{"compound": "ZrTiNi2Ge4", "space_group": "P4mm", "system": "at 20 GPa", "method": "rev-vdW-DF2", "volume per atom [Å³/atom]": 13.7}
{"compound": "B2 RuV", "method": "HSEsol", "volume per atom [Å³/atom]": 12.8, "experiment": "volume = 13.37 Å³/atom (diffraction)"}